With LDA, we obtain for C1 O6 Si2 (C2, No. 5) (-1.5% (001) biaxial strain, out-of-plane dimension fixed) a hole effective mass (harmonic mean over directions) of 2.916 m0, an energy relative to the unstrained structure of 3.312 meV/atom and an average in-plane normal stress (+ tensile, − compressive) of -3.085 GPa. With GLLB-SC, we obtain for YScInN3 (I4mm) (+2% biaxial strain in the (100) plane) (remark: doubtful) a hole effective mass (harmonic mean over directions) of 0.411 m0. Calculations on PbFCl-type ZrOS with r²SCAN yield a hole effective mass (harmonic mean over directions) of 0.491 m0. With MS2, we obtain for ordered Ga₀.₇₅Al₀.₂₅P (Cm, No. 8) (-1% isotropic strain within the (010) plane) a hole effective mass (harmonic mean over directions) of 0.290 m0. With GGA-PBEsol, we obtain for Cd1 Pb1 S1 Se1 (Pmm2, No. 25) (remark: doubtful) a hole effective mass (harmonic mean over directions) of 0.703 m0. With GGA-PBE, we obtain for Ga5AlP6 (Cm) (-1% uniaxial strain along [010]) a hole effective mass (harmonic mean over directions) of 0.225 m0, an energy relative to the unstrained structure of 0.934 meV/atom and a uniaxial stress σ (positive in tension) of -1.342 GPa. Calculations on orthorhombic GeS (+3.6% isotropic strain within the (100) plane) with LDA yield a hole effective mass (harmonic mean over directions) of 0.439 m0, an energy relative to the unstrained structure of 15.72 meV/atom and an average in-plane normal stress (+ tensile, − compressive) of 3.530 GPa. As measured, unstrained GeS (orthorhombic layered, Pnma) has a hole mass of 2.44 m_e (along c, 77 K, ARPES). With r²SCAN, we obtain for a 2D form of S1 Se1 Ti1 (remark: doubtful) a hole effective mass (harmonic mean over directions) of 0.772 m0. With GGA-PBE, we obtain for GaAl6Sb7 (R3m) a hole effective mass (harmonic mean over directions) of 0.133 m0. Calculations on F6 Li1 Na5 (C2/m, No. 12) (under uniaxial strain of -1% in the [100] direction) with GGA-PBEsol yield a hole effective mass (harmonic mean over directions) of 2.507 m0, an energy relative to the unstrained structure of 0.307 meV/atom and a uniaxial stress σ (positive in tension) of -0.846 GPa. Calculations on Al2O3 (Pnnm) with r²SCAN (remark: doubtful) yield a hole effective mass (harmonic mean over directions) of 2.368 m0. With GGA-PBE, we obtain for Lu1 O3 Sc1 (R3, No. 146) a hole effective mass (harmonic mean over directions) of 1.318 m0 and a configurational energy (R32 ordering taken as zero) of -10.70 meV/atom. With PBEsol+D3(BJ), we obtain for Bi1 Cs2 Cu1 F6 (Fm3̄m, No. 225) a hole effective mass (harmonic mean over directions) of 1.042 m0. With r²SCAN, we obtain for Hf1 O6 Sr2 Ti1 (Pmm2, No. 25) (-3% isotropic strain within the (001) plane) (remark: doubtful) a hole effective mass (harmonic mean over directions) of 1.359 m0. With GGA-PBEsol, we obtain for GeSi2O6 (C2) (remark: doubtful) a hole effective mass (harmonic mean over directions) of 3.416 m0. Calculations on defect chalcopyrite CdGa₂Se₄ with mBJ yield a hole effective mass (harmonic mean over directions) of 0.503 m0. With GGA-PBE, we obtain for Lu2 Mg1 O4 (I4/mmm, No. 139) a hole effective mass (harmonic mean over directions) of 1.292 m0. Calculations on Bi1 Li6 O6 Rb1 (R3̄m, No. 166) with GGA-PBEsol yield a hole effective mass (harmonic mean over directions) of 1.635 m0. Calculations on Ca2 O6 Si1 Ti1 (P4/mmm, No. 123) (under uniaxial strain of -0.5% in the [110] direction) with GGA-PBEsol (remark: doubtful) yield a hole effective mass (harmonic mean over directions) of 1.056 m0. Calculations on Co1 Si1 V1 (F4̄3m, No. 216) with GGA-PBEsol yield a hole effective mass (harmonic mean over directions) of 0.668 m0. Calculations on As1 Ca2 H3 O6 (P6̄2m, No. 189) with PBEsol+D3(BJ)-ATM (remark: doubtful) yield a hole effective mass (harmonic mean over directions) of 1.024 m0. With GGA-PBEsol, we obtain for ordered Hf₀.₅Zr₀.₅S₂ (Pmmn, No. 59) a hole effective mass (harmonic mean over directions) of 0.367 m0. With revPBE+D3, we obtain for B1 Li1 O2 (P2₁/c, No. 14) a hole effective mass (harmonic mean over directions) of 2.323 m0. With LDA, we obtain for S2 Sn1 (I4̄2d, No. 122) (shear strain of +3.6% between the [001] and [110] directions) a hole effective mass (harmonic mean over directions) of 0.409 m0, an energy relative to the unstrained structure of 2.104 meV/atom and a shearing stress of 0.756 GPa. With r²SCAN, we obtain for O5 Sn1 W1 (Pm, No. 6) (+1.6% (001) biaxial strain, out-of-plane dimension fixed) a hole effective mass (harmonic mean over directions) of 2.064 m0, an energy relative to the unstrained structure of 8.749 meV/atom and an average in-plane normal stress (+ tensile, − compressive) of 6.346 GPa. With PBE+SOC, we obtain for PbTiO3 (P4mm) a hole effective mass (harmonic mean over directions) of 0.441 m0. Calculations on F3 Mn1 Na1 (Pm3̄m, No. 221) with GGA-PBEsol (remark: doubtful) yield a hole effective mass (harmonic mean over directions) of 2.632 m0. With BLYP, we obtain for K1 Li1 Nb2 O6 (R3, No. 146) a hole effective mass (harmonic mean over directions) of 1.850 m0. Calculations on Li4ZrS3O (Cmc21) (-1.6% uniaxial strain along [100]) with GGA-PBE yield a hole effective mass (harmonic mean over directions) of 1.259 m0, an energy relative to the unstrained structure of 0.786 meV/atom and a uniaxial stress σ (positive in tension) of -0.815 GPa. Calculations on VBr2 (P-3m1) with LDA (VWN) (remark: not the ground state; doubtful) yield a hole effective mass (harmonic mean over directions) of 2.700 m0. With WC, we obtain for Cd1 Ge1 O3 (R3̄c, No. 167) a hole effective mass (harmonic mean over directions) of 1.938 m0. With GGA-PBE, we obtain for Cd1 Mn1 O3 (I4/mcm, No. 140) (remark: doubtful: the gap is so narrow that the bands may be inverted) a hole effective mass (harmonic mean over directions) of 2.404 m0.